{"formula": "Cs2LiGaH4F2", "sg": "C2/m", "xc": "LDA", "volume [Å³/atom]": 14.9}
{"formula": "AuCu intermetallic", "sg": "P-6m2", "case": "(11-20) surface plane, film thickness 4.3 Å", "xc": "MACE-MPA-0 (machine-learned potential)", "surface energy [J/m2]": 0.94}
{"formula": "Sn3Ge2SiN8", "sg": "Imm2", "case": "point defect Bi_Ge, 1 out of 4", "xc": "GGA-PBEsol", "remark": "doubtful", "net spin moment of the cell [μB]": 0.128, "largest spin moment on one atom [μB]": 0.023}
{"formula": "Pb2SSe", "sg": "R-3m", "xc": "GGA-PBEsol", "lattice constant a [Å]": 4.241, "lattice constant c [Å]": 20.77, "density [g/cm³]": 8.091, "mean distance to the nearest neighbour [Å]": 2.979, "shortest distance between two atoms [Å]": 2.960}
{"formula": "LuAuGe", "sg": "P63mc", "case": "(11-20) surface, 8.7 Å film", "xc": "GGA-PBE", "electron affinity [eV]": 3.68}
{"formula": "hafnium nickel silicide Hf3Ni2Si3", "sg": "Cmcm", "case": "point defect Ge_Si (next to 2 Ni), doped with 16.7% germanium", "xc": "GGA-PBEsol", "density of states within about 0.4 eV of the Fermi level [states/eV per atom]": 0.472}
{"formula": "BaSe2 (barium diselenide)", "sg": "C2/c", "case": "(010) surface plane, film thickness 9.6 Å", "xc": "GGA-PBE", "computed smallest direct gap [eV]": 0.975}
{"formula": "MoSeTe", "sg": "R3m", "case": "sheet, 3L", "xc": "HSE06@PBE", "remark": "doubtful", "ionization energy [eV]": 3.71}
{"formula": "vanadium molybdenum tungsten oxide V2MoWO8", "sg": "P1", "xc": "GGA-PBE", "formation energy [eV/atom]": -2.01}
{"formula": "Cu3Au-type Ni3Pt", "case": "(111) surface plane, film thickness 8.3 Å", "xc": "GGA-PBEsol", "density of states within about 0.2 eV of the Fermi level [states/eV per atom]": 1.661, "spin polarisation near the Fermi level [%]": -68.54, "largest spin moment on one atom [μB]": 0.736}
{"formula": "β-magnesium chloride", "xc": "PBE+D3(BJ)", "lattice constant a [Å]": 3.620, "lattice constant c [Å]": 5.849, "density [g/cm³]": 2.381, "mean distance to the nearest neighbour [Å]": 2.503, "mean distance from Mg to its 6 nearest neighbours [Å]": 2.503, "observed": "a = 3.641, c = 5.927 Å (diffraction); MgCl2 (hexagonal, R-3m): density = 2.33 g/cm³"}
{"formula": "PbSnSTe", "sg": "R3m", "case": "(11-20) surface plane, film thickness 8.6 Å", "xc": "HSE06", "computed band gap [eV]": 1.30}
{"formula": "yttrium scandium indium nitride YSc2InN4", "sg": "I-4m2", "case": "(100) surface plane, film thickness 11.7 Å", "xc": "PET-OMAD-S (machine-learned potential)", "surface energy [J/m2]": 1.04}
{"formula": "zinc-blende magnesium oxide", "xc": "GGA-PBEsol", "computed band gap [eV]": 3.50, "observed": "MgO (phase not stated): band gap = 7.8 eV (bulk value, approximate)"}
{"formula": "hafnium iron germanide HfFeGe", "sg": "P-62m", "case": "(10-10) surface plane, film thickness 11.2 Å", "xc": "r²SCAN", "density of states within about 0.2 eV of the Fermi level [states/eV per atom]": 0.572, "largest spin moment on one atom [μB]": 2.654}
{"formula": "calcium beryllium arsenide CaBe2As2", "sg": "P-3m1", "case": "(11-20) surface plane, film thickness 3.9 Å", "xc": "r²SCAN", "electron affinity [eV]": 2.31}
{"formula": "In3Ga4P5As2", "sg": "Cm", "case": "point defect Si_As (next to 3 Ga and 1 In), 1 out of 4", "xc": "SevenNet-l3i5+D3(BJ) (machine-learned potential)", "substitution energy [eV]": 1.08}
{"formula": "ZnSnSb2 (zinc tin antimonide)", "sg": "I-42d", "xc": "AM05", "formation energy [eV/atom]": 0.03}
{"formula": "GeSi2C2Sn", "sg": "P3m1", "case": "point defect Vac_Sn^{0}, 24-atom simulation cell, with respect to the elemental phases", "xc": "GGA-PBEsol", "formation energy [eV]": 3.75}
{"formula": "aluminum hafnium zirconium carbide Al4HfZrC5", "sg": "R3m", "case": "point defect Hf_Al^{0} (site 2 of 4), 33 atoms per supercell", "xc": "GGA-PBEsol", "density of states within about 0.4 eV of the Fermi level [states/eV per atom]": 0.131}
{"formula": "sodium aluminum silicide NaAlSi", "sg": "P4/nmm", "case": "point defect Ga_Al, doped at 1 in 8, biaxially strained by +0.75% in the (001) plane", "xc": "BLYP", "remark": "doubtful: it includes the strain energy of another functional's geometry", "substitution energy [eV]": 0.56}
{"formula": "Ga3Al2P5", "sg": "R3m", "case": "(11-20) surface, 3.9 Å film", "xc": "GGA-PBE", "mean distance to the nearest neighbour [Å]": 2.304, "distance between the film's outermost nuclei [Å]": 2.342, "shortest distance between two atoms [Å]": 2.302}
{"formula": "GaAl3PSbAs2", "sg": "Amm2", "xc": "rSCAN", "remark": "doubtful: it includes the strain energy of another functional's geometry", "energy of mixing from GaAl3PSb3 and GaAl3PAs3 in the Amm2 structure [meV/atom]": 19.16}
{"formula": "W2GeSi3", "sg": "Amm2", "case": "(010) surface plane, film thickness 6.9 Å", "xc": "GGA-PBEsol", "work function [eV]": 4.41}